Computed values

| formula | symmetry | system | method | remark | result | experiment |
|---|---|---|---|---|---|---|
| TaVH(010) | Cm | 8.0-Å-thick slab | WC | doubtful: it includes the strain energy of another functional's geometry | surface energy 3.0 J/m2 | - |
| GeS | - | sheet | r2SCAN | - | ionization energy 5.4 eV | - |
| HInO2 | Pmn2_1 | neutral indium vacancy, 32-atom simulation cell | HSE06+D3(BJ) | doubtful | calculated widest gap near the Fermi level 1.651 eV | HInO2 (Pmn21): optical gap 3.7 eV (at an unstated temperature, by diffuse reflectance, on a powder) |
| MgZrSb2 | R-3m | (11-20) surface, 4.0 Å film | PET-MAD-S 1.6 (machine-learned potential) | - | surface energy 0.6 J/m2 | - |
| Mg5CdS6 | P31m | - | PBEsol | - | static permittivity 7 | - |
| ordered Al0.25In0.5Ga0.25N | P-42m | - | PET-OMat-S (machine-learned potential) | - | shear modulus (Hill average) 80.95 GPa; Young's modulus (Hill average) 204.8 GPa; energy of mixing from AlIn3N4 and AlGa3N4 in the P-43m structure 29.31 meV/atom; Poisson's ratio (Hill average) 0.265; Vickers hardness (empirical estimate) 12.22 GPa; longitudinal speed of sound in a polycrystal 6.552 km/s | - |
| LiScO2 | P41212 | (001) surface, 6.6 Å film | HSE06 | - | calculated smallest direct gap 4.511 eV | - |
| TaNbAs2P2 | Cm | - | LAK | doubtful: it includes the strain energy of another functional's geometry | energy of formation -0.5 eV/atom | - |
| RhBi | - | slab model of the (10-10) surface, thickness ≈ 7 Å, Sn substituted for the outermost Bi | PBE | doubtful | density of states within about 0.2 eV of the Fermi level 0.644 states/eV per atom | - |
| RuCuAl4 | P4/mmm | neutral copper on the aluminum site, vs. pure elements, 24 atoms/cell | optB88-vdW | doubtful: it includes the strain energy of another functional's geometry | defect formation energy 0.4 eV | - |
| Hf3ZrN4 | R-3m | (11-20) surface, 4.8 Å film | PBE | - | mean distance to the nearest neighbour 2.197 Å; distance between the film's outermost nuclei 3.095 Å; shortest distance between two atoms 2.162 Å | - |
| Nb3B2 | P4/mbm | Ta substituting for Nb (6-fold site), 1 in 18 | AM05 | doubtful: it includes the strain energy of another functional's geometry | substitution energy -0.1 eV | - |
| AlGa2P3 | Cmc2_1 | - | PBE | - | volume 21 Å³/atom | - |
| hcp Ru | P63/mmc | (0001) surface, 10.7 Å film | LDA+SOC | - | calculated band gap 0.0 eV | bulk Ru (P63/mmc): band gap 0 eV (a metal, no gap) |
| InGaAlAs3 | Pmm2 | neutral gallium vacancy, vs. pure elements, 24 atoms/cell | LDA | - | defect formation energy 3.3 eV | - |
| NiFe(11-20) | P-6m2 | 4.9-Å-thick slab | EAM (force field) | - | surface energy 1.8 J/m2 | - |
| Hf2ZrS6 | C2/m | freestanding sheet, 2-layer | PBE+D3(BJ) | doubtful | mean electron mass 0.46 m_e | - |
| NaMo3Se3 | P63/m | (0001) surface, 11.2 Å film | PW91 | - | work function 4.3 eV | - |
| InGa3AlSb5 | Cm | neutral Al-on-Ga antisite (site 2 of 3), 30-atom cell | r2SCAN | - | calculated gap between filled and empty levels 0.000 eV | - |
| rutile MoO2 | P42/mnm | (100) surface, 6.9 Å film | PBEsol | - | density of states within about 0.2 eV of the Fermi level 0.629 states/eV per atom; spin polarisation near the Fermi level 14.12 % | - |
| ordered W0.5Mo0.5S2 | P-6m2 | neutral sulfur self-interstitial, biaxial ε_∥ = -3% on (0001), 24 atoms/cell | PBE+D3(BJ) | - | largest shift of a host atom 0.940 Å | - |
| Al2O3 | R3m | Si substituting for Al (6-fold site), 1 in 14 | SevenNet-0 (machine-learned potential) | - | substitution energy 2.1 eV | - |
| clinoenstatite-type MgGeO3(001) | - | 7.7-Å-thick slab | PBE | doubtful: the cells may differ in a second way, such as a distortion that only some of them made, so their differences needn't come from the stated change | ionization energy 6.4 eV | - |
| Al2Cd | I4/mmm | neutral cadmium vacancy, supercell of 27 atoms, under cadmium-rich conditions | PBE+D4 | doubtful: it includes the strain energy of another functional's geometry | defect formation energy 0.8 eV | - |
| Ge2STe | Cm | (010) surface, 6.0 Å film | HSE06@PBE | - | ionization energy 5.3 eV | - |
| MoFe2B4(001) | Immm | 6.3-Å-thick slab | optB86b-vdW | - | work function 4.8 eV | - |
| CaPd2As2 | I4/mmm | - | MS2 | - | density of states within about 0.4 eV of the Fermi level 0.401 states/eV per atom | - |
| ordered In0.25Ga0.75Se | Cm | freestanding sheet, 2-layer | HSE06@PBE | - | calculated smallest direct gap 2.009 eV | - |
| BaTe | - | slab model of the (110) surface, thickness ≈ 10 Å, Cd substituted for the outermost Ba | revTPSS | - | ionization energy 5.7 eV | - |
| Sr3TiMoO8 | R3m | - | PBE | - | energy of formation -2.8 eV/atom | - |
| CdSnO3 | C2/m | - | PBEsol | - | volume 14 Å³/atom | - |
| ordered W0.75Mo0.25(010) | Cmmm | 6.7-Å-thick slab | PET-OMat-S (machine-learned potential) | - | surface energy 3.1 J/m2 | - |